compound	symmetry	system	functional	remark	result	experiment
chalcopyrite CuGaTe2	I-42d	(110) surface, 8.5 Å film	DFT-r2SCAN	-	⟨dNN⟩ 2.549 Å; slab thickness d between the centres of the outermost atoms 7.022 Å; minimum interatomic distance 2.493 Å	-
Cs2TiBrI2Cl3	Cm, #8	-	PET-MAD-S 1.6+D3(BJ) (machine-learned potential)	-	G_VRH 6.63 GPa; Young's modulus (Voigt–Reuss–Hill average) 16.97 GPa; ω_max(Γ) of the simulation cell 339.1 cm⁻¹; energy relative to the composition-weighted average of Cs2TiBrI5 and Cs2TiBrCl5 in their I4mm forms 10.75 meV atom⁻¹	-
sodium lanthanum oxide (NaLaO2)	R-3m, #166	point defect Hg_Na, 1 of 7 replaced	DFT-PBEsol	-	substitutional energy 2.88 eV	-
cadmium antimonide (CdSb)	Pbca, #61	(001) facet, film 8.7 angstroms in thickness	DFT-r2SCAN	-	theoretical band gap Eg 0.98 eV	bulk CdSb (Pbca): band gap 0.46 eV
InGaAs2	P3m1	(11-20) surface, 4.1 Å film	DFT-PBEsol	-	valence band maximum below the vacuum level 5.43 eV	-
Na2MnCl4	Pbam, #55	(010) facet, film 6.0 angstroms in thickness	MACE-MPA-0 (machine-learned potential)	-	E_surf 0.25 J m-2	-
Zr4TeS3Se4	-	2D sheet	DFT-HSE06	doubtful	valence band maximum below the vacuum level 6.10 eV	-
Co2PtPd	Pmmm	(110) surface, 8.7 Å film	DFT-PBEsol	-	net magnetization 1.15 μ_B/atom	-
Ti2Cl3Br3	Cm	-	optB88-vdW	-	largest single-site spin moment (m_max) 0.889 μB	-
simple cubic germanium	-	point defect Si_Ge, 1 of 32 replaced	DFT-PBEsol	doubtful: it includes the strain energy of another functional's geometry	substitutional energy 0.34 eV	-
In3GaP4	P-43m, #215	-	WC	-	mh* (harmonic average over directions) 0.141 mₑ	-
Si3CGe2	P3m1, #156	point defect C_i^{×}, calculated in a cell of 24 atoms	SCAN	-	density of states within about 0.4 eV of the Fermi energy 0.193 states/eV per atom	-
Bi3SbTe6	-	point defect V_Bi^{×} (site 1 of 3) in a sheet, calculated in a cell of 20 atoms	PBEsol+D3	-	work function 4.62 eV	-
rutile vanadium dioxide	P42/mnm, #136	(100) facet, film 6.9 angstroms in thickness	DFT-PBE	-	density of states within about 0.2 eV of the Fermi energy 0.414 states/eV per atom; spin polarization around the Fermi energy 95.86 %; largest single-site spin moment (m_max) 1.099 μB	-
willemite-II Si3N4	I-43d	-	MS2	-	theoretical largest gap near EF 4.507 eV; theoretical gap between the highest occupied and lowest unoccupied levels 4.507 eV	Si3N4 (amorphous): band gap 5.0 eV (298 K)
HfGeTe4	Cmc21, #36	-	DFT-PBE	-	a-axis lattice constant 4.021 Å; b 16.97 Å; c-axis lattice parameter 11.07 Å; density ρ 6.695 g/cm³; ⟨dNN⟩ 2.755 Å; minimum interatomic distance 2.711 Å	a = 3.979, b = 15.953, c = 10.973 Å (290 K, diffraction, on the paper's own axes), density 7.35 g/cm³ (orthorhombic, 113 K, X-ray density)
SnO2	Pbca	-	rigid-ion Morse (force field)	-	V/N 12.4 Å³/atom	SnO2 (P42/mnm): volume 11.97 Å³/atom (diffraction)
zinc-blende GaAs	F-43m	neutral Ga-on-As antisite, 32-atom cell	DFT-r2SCAN	doubtful: the moment doesn't fit the electron count, so bands are partly filled on this k-mesh	net spin magnetisation per cell 0.887 μB; largest single-site spin moment (m_max) 0.133 μB	-
Pb5S2Se3	C2/m, #12	(110) facet, film 4.1 angstroms in thickness	DFT (LDA)	-	valence band maximum below the vacuum level 4.63 eV	-
Al3InB2N6	P1, #1	-	DFT-PBEsol	-	electron effective mass 0.42 mₑ	-
CsB3C5	Amm2, #38	point defect C_B^{×} (next to 2 B and 1 C), 36-atom host supercell, chemical potentials taken from the elemental phases	SevenNet-0 (machine-learned potential)	doubtful: it relaxed to a cell whose proportions differ from the given one's by over 8%	defect formation enthalpy ΔHf -1.44 eV	-
Cu2InAlO4	P-3m1, #164	-	DFT-PBEsol	-	G_VRH 49.79 GPa; Young's modulus (Voigt–Reuss–Hill average) 135.0 GPa; C11 211.9 GPa; C12 94.83 GPa; C13 107.5 GPa	-
CoFe	Imma, #74	(001) facet, film 16.1 angstroms in thickness	DFT-PBE	-	⟨dNN⟩ 2.435 Å; slab thickness d between the centres of the outermost atoms 14.17 Å; minimum interatomic distance 2.377 Å	-
tellurium-I	-	point defect V_Te^{×}, 27-atom host supercell, chemical potentials taken from the elemental phases	DFT-PBEsol	doubtful	defect formation enthalpy ΔHf 0.71 eV	Te (P3121): vacancy formation energy 0.8 eV (single crystal, approximate, from quenched-in acceptor concentration attributed to vacancies, quenching)
WMoSe4	Pmmn, #59	-	DFT-HSE06	-	theoretical band gap Eg 1.28 eV	Mo0.5W0.5Se2 (monolayer, P63/mmc): optical gap 1.65 eV (monolayer, 12 K, photoluminescence)
hexagonal Laves phase zirconium dialuminide	-	-	DFT (LDA)	-	density of states within about 0.4 eV of the Fermi energy 0.383 states/eV per atom	-
NiZnSn8	C222	(100) surface, 9.7 Å film	DFT-PBE	-	theoretical band gap Eg 0.00 eV	-
SiGe	Pmna, #53	(100) facet, 7.9 Å slab, dangling bonds saturated with H	DFT-PBE	-	nucleus-to-nucleus film thickness excluding hydrogen atoms 5.969 Å; closest contact distance among atoms other than hydrogen 2.358 Å	-
Ga2TeSe	R3m, #160	2D sheet, thickness of 3 layers	PBE+D3(BJ)	doubtful	valence band maximum below the vacuum level 4.45 eV	-
rock salt strontium telluride	Fm-3m, #225	-	WC	-	V/N 36.1 Å³/atom	-
Pb5S4Se	R-3m, #166	(11-20) facet, film 4.3 angstroms in thickness	BLYP	-	valence band maximum below the vacuum level 4.59 eV	-
fcc cobalt	-	(111) facet, film 14.0 angstroms in thickness	DFT (LDA)	-	density of states within about 0.2 eV of the Fermi energy 1.137 states/eV per atom; spin polarization around the Fermi energy -69.29 %; largest single-site spin moment (m_max) 1.688 μB	-